Calculated properties

formula  symmetry  case  measured  theory  remark  result
NbCu  P63/mmc  -  -  DFT-PBEsol  -  mean magnitude of the group velocity on the Fermi surface 2.843 10⁵ m/s
PtInAl  F-43m  -  -  DFT (LDA)  without LO-TO splitting  maximum zone-center phonon frequency (no LO-TO splitting) 231 cm-1
Sn2O3  P21/c  -  -  DFT-PBEsol  -  enthalpy of formation -1.6 eV/atom
MgZnO2  R-3m  (0001) plane strained biaxially by +1.5%, remaining dimensions unchanged  -  PET-OMat-S (machine-learned potential)  without LO-TO splitting  maximum zone-center phonon frequency (no LO-TO splitting) 499 cm-1
L12 MnPt3  Pm-3m  -  -  r2SCAN+rVV10  -  lowest q = 0 optical phonon frequency ν_opt (minus sign if imaginary) 121.8 cm-1
Fe2Pt3Ni3  P4mm  -  -  PET-OMat-S (machine-learned potential)  -  volume 13 A^3/atom
Fe2GaP  P21  -  -  r2SCAN+rVV10  -  density of states within about 0.2 eV of the Fermi energy 0.582 states/eV per atom; spin polarization near EF -33.86 %; maximum site-projected spin moment 1.546 μB
In2GaAlO6  P-6m2  +0.8% uniaxial strain along [0001]  -  optB88-vdW  -  electron effective mass m* 0.24 m_e
rock-salt PbSe  Fm-3m  -1% biaxial strain in the (111) plane  unstrained PbSe (Fm-3m): volume 28.45 Å³/atom (120 K, diffraction)  DFT (LDA)  -  volume 27 A^3/atom
ferroelectric NaNO2  -  under uniaxial strain of +1.6% in the [001] direction, other dimensions fixed  -  BLYP+D3(BJ)  -  lowest q = 0 optical phonon frequency ν_opt (minus sign if imaginary) 150.1 cm-1
Sn2S2SeTe  P3m1  ordering with P3m1 symmetry, 40% of pairs unlike  -  PBE+D3(BJ)  -  volume 25 A^3/atom
GaP  R-3m  -  GaP (F-43m): smallest direct gap 2.78 eV (298 K, at zone centre)  DFT-PBE  -  calculated direct band gap 1.163 eV
Sc3TaO7  C2221  +1.6% (010) biaxial strain  -  DFT-PBEsol  -  electron effective mass m* 1.41 m_e
ScAlN2  P4/mmm  pressurized to 6 GPa  -  SevenNet-0 (machine-learned potential)  -  lowest q = 0 optical phonon frequency ν_opt (minus sign if imaginary) -122.1 cm-1
K2ClBr  P4/mmm  -  -  MACE-MPA-0 (machine-learned potential)  -  enthalpy of formation -1.9 eV/atom
Ru  Fm-3m  -  Ru (P63/mmc): volume 13.55 Å³/atom (diffraction)  DFT-PBE  -  volume 14 A^3/atom
MgTe  F-43m  -  -  DFT-PBEsol  -  polycrystalline Poisson's ratio ν (Hill average) 0.355; aggregate compressional wave velocity VP 3.711 km s⁻¹; transverse wave speed cT in a polycrystalline solid 1.757 km s⁻¹; elastic Debye temperature θD 182.7 K
IrCo3  R-3m  -  -  DFT (LDA)  -  magnetic moment per atom 1.3 μB per atom
NaLiNb2O6  R3  pressurized to 1.5 GPa  -  DFT-r2SCAN  -  calculated direct band gap 3.599 eV
W3S4Se2  -  2D sheet, isotropic in-plane strain of +4.5%  -  GFN1-xTB (tight binding)  -  E_strain 46.88 meV atom⁻¹; mean normal membrane stress (tension positive) 5.085 N/m
InGaSSe  R3m  -  -  MACE-MPA-0+D3(BJ) (machine-learned potential)  without LO-TO splitting  maximum zone-center phonon frequency (no LO-TO splitting) 298 cm-1
Hf3Co3Ge2Si  P-6  -  -  SevenNet-0 (machine-learned potential)  -  enthalpy of formation -0.7 eV/atom
CsVMo2O8  P-3m1  pressurized to 8 GPa  -  DFT (LDA)  -  magnetic moment per atom 0.2 μB per atom
MgZn3HfO6  R3m  -  -  SevenNet-l3i5 (machine-learned potential)  -  lowest q = 0 optical phonon frequency ν_opt (minus sign if imaginary) 56.42 cm-1